According to MACE-MPA-0+D3(BJ) (machine-learned potential), LuBiAl2O6 [P4/mmm] (at 10 GPa) has an atomic volume of 10 Å^3/atom.

According to WC, hexagonal LaGaGe [P-6m2, #187] (remark: doubtful) has a DOS near E_F (about ±0.2 eV) of 0.280 states/eV per atom.

According to SevenNet-l3i5 (machine-learned potential), zinc blende GaP has an atomic volume of 21 Å^3/atom. Experiment gives GaP (F-43m) a volume of 20.24 Å³/atom (diffraction).

According to GGA-PBEsol, NbVO5 [Cm] (+3% biaxial strain in the (001) plane, other dimensions held) (remark: doubtful) has a m_e* of 3.32 m_0.

At the GGA-PBEsol level, orthorhombic CoNiGeSi [Pmm2, #25] ((010)-plane biaxial strain: +1.2%) shows a unit-cell parameter a of 3.004 angstrom, a length of lattice vector b of 3.292 angstrom, a lattice parameter c of 4.811 angstrom, a density ρ of 7.620 g/cm3, a mean NN distance of 2.368 angstrom and a smallest first-neighbour distance of nickel of 2.371 angstrom.

According to PET-OMat-S (machine-learned potential), tetragonal NbAg2 [I4/mmm, #139] (pressurized to 9 GPa) has an atomic volume of 17 Å^3/atom.

At the HSE06@PBE level, hexagonal MoSSe [P-6m2, #187] shows a theoretical E_gap of 1.2 eV. Experimentally, MoSSe (Janus 1H monolayer, P3m1) has an optical gap of 1.75 eV (monolayer, 77 K, photoluminescence).

According to GGA-PBE, yavapaiite-type BaSnP2O8 has an atomic volume of 15 Å^3/atom. As measured, it has a volume of 14.13 Å³/atom (293 K, diffraction).